First-principles data

Boltzmann equation in PET-MAD, on a structure that the potential relaxed and DFT didn't run on ZnSnO₂F₂ (Cmmm, no. 65), temperature: 300, grain: 20 finished: orientationally averaged κph at room temperature from the BTE with MLIP force constants = 10.53 W/mK, phonon thermal conductivity in the direction of highest conductivity at room temperature from Boltzmann transport calculations with an ML potential = 13.79 W/mK, phonon thermal conductivity κph in the direction where it is lowest, from the Boltzmann equation with an ML potential at room temperature = 6.70 W/mK, lattice thermal conductivity anisotropy ratio κ_max/κ_min at room temperature (BTE, machine-learned potential) = 2.06, orientation-averaged phonon thermal conductivity at room temperature excluding phonon-isotope scattering (BTE with MLIP force constants) = 10.70 W/mK, average phonon linewidth as a percentage of frequency at room temperature from a BTE calculation with a machine learning potential (MLP) = 2.39 %
G0W0@r2SCAN run on Hf2Te3 (R-3) finished: hot-electron lifetime at 2 eV (G0W0) = 3.1 fs, single-shot GW inelastic MFP of excited electrons at 2 eV = 0.6 nm, single-shot GW inelastic MFP of excited electrons at 5 eV = 0.7 nm, τh at 2 eV (G₀W₀) = 9.9 fs, inelastic mean free path (IMFP) of 2 eV holes from G₀W₀ = 4.3 nm
r2SCAN run on Y₂CF₂ (R3̄m, no. 166) finished: average volume per atom = 15.0 Å3/atom
HSE06 run on Nb₂O₃F₃ (Cmm2, no. 35) finished: average volume per atom = 15.3 Å3/atom
strained cells' levels (r2SCAN, without spin-orbit coupling) run on Hg₂GeTe₄ (I4̄, no. 82), temperature: 600, bands: hse06, carriers: electrons, doping: 19 finished: conduction-band deformation potential = 3.4 eV
r2SCAN, from the elastic constants run on aluminum antimonate (AlSbO₄) (Cmmm, no. 65) finished: polycrystalline P-wave velocity VP = 8.38 km/s, polycrystalline transverse sound velocity = 4.83 km/s, θD from the elastic constants Cij = 720 K
r2SCAN+U run on FeTi₄Ge₂TaO₁₆ (C2/m, no. 12) finished: magnetic moment per atom = 0.00 μB per atom
r2SCAN+rVV10 with the gap of HSE06, with independent particles run on BeSi₃B₂₁As₃ (P1, no. 1) finished: maximum principal long-wavelength index of refraction = 2.89, oscillator energy in the single-oscillator model of refractive index dispersion = 6.2 eV
a thermal average over PBEsol's bands (fitted to HSE06's) run on Mo2SeS3 (P3m1) finished: m*h,cond (HSE06 bands) = 0.699 m₀
r2SCAN, for the best-conducting or the mean polarisation run on NaSr₃Ta₄O₁₂ (Im3̄, no. 204) finished: lowest plasmon excitation energy (polarization-averaged or polarized along the best-conducting direction) = 2.20 eV
r2SCAN run on Pr4TmPb3Ge (Cmc21), (100) surface finished: surface energy = 0.80 J m⁻²
first-order quasi-harmonic phonons in HSE06 (with r2SCAN's k-mesh correction) run on orthorhombic-I ZrO2 (Pbca) finished: HSE06 volume at room temperature including vibrational effects = 11.81 Å3/atom, fraction of the positive contribution to thermal expansion canceled by modes with negative Grüneisen parameters at room temperature (HSE06) = 1 %; vs expt.: ZrO2 (P21/c): volume 11.88 Å³/atom (diffraction)
AMSET without the carriers' screening of phonons (r2SCAN's bands fitted to HSE06's, with spin-orbit coupling) run on NaSrHgBi (P4/nmm, no. 129) finished: relative contribution of polar optical phonons to hole scattering in the pure crystal at room temperature = 89 %, ratio of the maximum p-type power factor along the best axis to the worst-axis power factor at the same carrier concentration (AMSET, 300 K) = 1.6, maximum p-type power factor along the best axis at room temperature from AMSET = 120.5 μW/(cm K²), AMSET electrical conductivity at room temperature for a hole concentration of 10¹⁹ cm⁻³ = 206 S/cm, hole mobility at p = 10¹⁹ cm⁻³ and 300 K (AMSET) = 129 cm²/Vs
r2SCAN run on Pb₂AlTaO₆ (Fm3̄m, no. 225), (110) surface finished: surface energy = 1.06 J m⁻²
r2SCAN run on Zr₈B₁₂SeS (P6̄m2, no. 187) finished: ΔHf = -1.14 eV per atom
perturbation theory (r2SCAN) run on CaSb₂Te₄ (R3̄m, no. 166), temperature: 600, bands: hse06, carriers: holes, doping: 19 finished: AMSET input high-frequency relative permittivity = 17.1
r2SCAN, with a whole hole run on ZnGaNOF6 (Pnma), element: N, hole: whole finished: position of the first maximum in the first derivative of the full-core-hole N K-edge XAS spectrum = 401.5 eV, energy of the first absorption maximum at the nitrogen K edge in the full-core-hole (FCH) approximation = 401.9 eV, absorption cross-section at the first N K-edge peak with a full core hole = 16.139 Mb, N K-edge XAS energy at maximum intensity, E_max (FCH) = 401.9 eV
r2SCAN+rVV10 run on Ca₆PdSi₂ (P6̄2m, no. 189) finished: calculated density = 2.73 g cm⁻³, decomposition energy ΔEd (compound minus competing phases) = 104 meV atom⁻¹, cohesive energy (E_coh) = 3.48 eV per atom, electronic density of states at the Fermi level N(EF) = 0.72 per eV per atom
r2SCAN+rVV10 run on Tl2W3Te7I6 (P31m) finished: magnetic moment per atom = 0.00 μB per atom
r2SCAN run on RhAsSe (P2₁3, no. 198), temperature: 300 finished: r2SCAN-BTE phonon thermal conductivity at room temperature, maximised over all directions = 26.61 W/mK, mean κ_lat at room temperature with no phonon–isotope scattering (r2SCAN phonon BTE) = 28.65 W/mK, fractional four-phonon contribution to the inverse lifetime of heat-carrying phonons at room temperature from Boltzmann transport theory at the r2SCAN level = 4.6 %, phonon mean free path at which the normalized cumulative κL reaches 0.5 (BTE with r2SCAN, T = 300 K) = 67.6 nm, r2SCAN-BTE κl ∥ a at room temperature = 26.61 W/mK, component of the lattice thermal conductivity tensor along b at room temperature (DFT-r2SCAN, BTE) = 26.61 W/mK
r2SCAN run on In₂Ti₉N₈ (P3̄m1, no. 164) finished: average volume per atom = 11.2 Å3/atom
r2SCAN run on GdFeNi₂Cu₂ (Cmmm, no. 65), (041) surface finished: work function Φ = 3.85 eV
r2SCAN run on CaRh₃CuZn (P6̄m2, no. 187) finished: ΔHf = -0.25 eV per atom
r2SCAN run on V₃ON (R3̄, no. 148), (112̄3) surface finished: work function Φ = 4.10 eV
r2SCAN run on Rb₂Na₂Sn₂Sb₂BrCl (R3m, no. 160) finished: calculated density = 4.01 g cm⁻³, decomposition energy ΔEd (compound minus competing phases) = 33 meV atom⁻¹, cohesive energy (E_coh) = 2.80 eV per atom
r2SCAN run on Fe3Co4Ni8Ga (I4/mmm), (112) surface finished: surface energy = 2.50 J m⁻²
r2SCAN+rVV10 run on ZnIn₂Ga₂As₄Te (P1, no. 1) finished: average volume per atom = 25.8 Å3/atom
HSEsol run on MgAl₂Te₄ (I4̄, no. 82) (remark: without LO-TO splitting) finished: highest optical phonon frequency at Γ = 339 cm⁻¹
r2SCAN+rVV10 run on Mg₂HgZn₂Se₅ (I4̄m2, no. 119) finished: r2SCAN-BTE κl ∥ a at room temperature = 3.23 W/mK, component of the lattice thermal conductivity tensor along b at room temperature (DFT-r2SCAN, BTE) = 3.23 W/mK, κL,c(300 K) from DFT (r2SCAN) + phonon BTE = 0.96 W/mK, phonon mean free path at which the normalized cumulative κL reaches 0.5 (BTE with r2SCAN, T = 300 K) = 14.0 nm, mean κ_lat at room temperature with no phonon–isotope scattering (r2SCAN phonon BTE) = 2.56 W/mK, fractional four-phonon contribution to the inverse lifetime of heat-carrying phonons at room temperature from Boltzmann transport theory at the r2SCAN level = 24.2 %
PBEsol run on Ca₂Y₃Bi₄Hf₃O₈ (Amm2, no. 38) finished: calculated density = 8.35 g cm⁻³, decomposition energy ΔEd (compound minus competing phases) = 23 meV atom⁻¹, electronic density of states at the Fermi level N(EF) = 0.14 per eV per atom
a model fitted to full electron-phonon transport (PBEsol, on bands fitted to HSE06's) run on magnesium tin nitride (MgSnN₂) (I4̄2d, no. 122) finished: maximum n-type power factor (direction-averaged, from a model fitted to full matrix elements) = 13 μW/(cm K²)
r2SCAN run on ScTiH₃ (P4/nmm, no. 129) (remark: the magnetic order is undecided) finished: magnetic moment per atom = 0.00 μB per atom